First-principles data

[rVV10] TiVS2Se2 (space group P-3m1) (remark: without LO-TO splitting): top optical phonon = 373 cm-1
[LDA] monoclinic AlLaSeS (space group Pm), under biaxial strain of +1.6% in the (001) plane: lowest optical phonon at the zone centre (negative if imaginary) = 114.6 cm⁻¹
[PET-OMAD-S (machine-learned potential)] tetragonal Al4IrYSi2 (space group P4/mmm): energy of formation = -0.58 eV/atom
[mTASK] rhombohedral InScN2 (space group R-3m): hole mass (harmonic mean over directions) = 0.408 m_e
[GGA-PBEsol] orthorhombic IrV, -1.2% strain applied along the [010] axis: lowest optical phonon at the zone centre (negative if imaginary) = 122.9 cm⁻¹
[GGA-PBEsol] Sc3BSn (space group Pm-3m): volume = 19.5 Å³/atom; vs expt.: volume 19.10 Å³/atom (diffraction)
[PET-OMat-S (machine-learned potential)] tetragonal IrLaCa2Sr (space group P4/mmm): lowest optical phonon at the zone centre (negative if imaginary) = 53.64 cm⁻¹
[MACE-MPA-0 (machine-learned potential)] cubic CuBe5 (space group F-43m): shear modulus (Hill average) = 131.3 GPa, Young's modulus (Hill average) = 306.5 GPa, elastic constant C11 = 338.5 GPa, elastic constant C12 = 60.92 GPa, elastic constant C44 = 126.6 GPa, Poisson's ratio (Hill average) = 0.167
[r²SCAN+D3(BJ)] hexagonal GaInCu2O4 (space group P-6m2): volume = 12.1 Å³/atom
[HSE06] trigonal CoTe2 (space group P-3m1): volume = 22.7 Å³/atom; vs expt.: CoTe2 (Pnnm): volume 21.60 Å³/atom (diffraction)
[GGA-PBEsol] rhombohedral Ga7P2As3Sb2 (space group R3m), at the lattice parameters of In7P2As3Sb2 (remark: without LO-TO splitting): top optical phonon = 271 cm-1
[LDA] tetragonal In4PAs3 (space group I-42m): lowest optical phonon at the zone centre (negative if imaginary) = 52.28 cm⁻¹
[r²SCAN] orthorhombic Si3GeO8 (space group Pmmm): lowest optical phonon at the zone centre (negative if imaginary) = 203.3 cm⁻¹, mean electronic relative permittivity = 3.420, long-wavelength refractive index (mean over directions) = 1.849
[PET-OMat-S+D3(BJ) (machine-learned potential)] Y2O3 (space group C2/m): highest zone-centre vibration of the computed cell = 595.2 cm⁻¹
[HISS+SOC] hexagonal Ti2Te (space group P63/mmc): volume = 19.5 Å³/atom
[r²SCAN] BaSrZnAg (space group F-43m): density of states within about 0.2 eV of the Fermi level = 0.847 states/eV per atom, mean Fermi velocity = 4.498 10⁵ m/s, Drude plasma energy (mean over directions) = 4.312 eV, resistivity times mean free path, ρλ (mean over directions) = 13.50 10⁻¹⁶ Ω m²
[r²SCAN] Al2Ga2TiO8 (space group C2/m): energy of formation = -2.83 eV/atom
[MACE-MPA-0 (machine-learned potential)] orthorhombic Sr3BaO4 (space group Cmmm): volume = 18.6 Å³/atom
[HSE06] monoclinic Mn4S3Se (space group Cm), at the lattice parameters of Cd4S3Se: net moment = 2.50 μB/atom
[r²SCAN+D4] NaMg2AlTe4 (space group I-42m): volume = 33.5 Å³/atom
[GGA-PBEsol] rhombohedral TlYSTe (space group R3m): mean electron mass = 0.94 m_e
[LDA] tetragonal WNb2HfO10 (space group P4mm): mean electron mass = 0.85 m_e
[r²SCAN] tetragonal Ga2Cr2YC (space group P4/mmm): density of states within about 0.2 eV of the Fermi level = 0.272 states/eV per atom, spin polarisation near the Fermi level = 9.17 %, largest spin moment on one atom = 1.809 μB
[HSEsol] rhombohedral SnY2S (space group R-3m): elastic constant C13 = 84.10 GPa, elastic constant C33 = 115.2 GPa, elastic constant C44 = 41.01 GPa, Poisson's ratio (Hill average) = 0.394, longitudinal speed of sound in a polycrystal = 4.207 km/s, transverse speed of sound in a polycrystal = 1.763 km/s
[r²SCAN] trigonal BiTa2K3O9 (space group P-3m1): lowest optical phonon at the zone centre (negative if imaginary) = 135.4 cm⁻¹, mean electronic relative permittivity = 4.955, long-wavelength refractive index (mean over directions) = 2.226, birefringence (extraordinary less ordinary index) = -0.007
[GAM] ZnCrO3 (space group R-3): volume = 10.5 Å³/atom
[r²SCAN] monoclinic Pb5Se4Te (space group C2/m): energy of formation = -0.64 eV/atom
[GGA-PBEsol] hexagonal ZrHf5O6 (space group P-6), sheared by +3% between the [1-100] and [0001] axes: density of states within about 0.4 eV of the Fermi level = 0.066 states/eV per atom, energy relative to the unstrained cell = 5.060 meV/atom, shear stress = 4.384 GPa
[r²SCAN] tetragonal YSbV2O8 (space group I-4m2): volume = 13.4 Å³/atom
[PBEsol+D3(BJ)] H5NBr2 (space group Imm2): energy of formation = -0.77 eV/atom
[GGA-PBEsol] trigonal AlCuRh (space group P-3m1): energy of formation = -0.56 eV/atom
[r²SCAN] monoclinic GaAl3Se2S2 (space group Pm) (remark: doubtful: it includes the strain energy of another functional's geometry): energy of mixing from Ga2SeS and Al2SeS in the P2/m structure = -10.96 meV/atom